DFT results

Compound; Symmetry; expt.; Method; Lattice constant a [Å]
UAs (uranium arsenide); No. 225; a = 5.779 Å (300 K); PBEsol; 5.687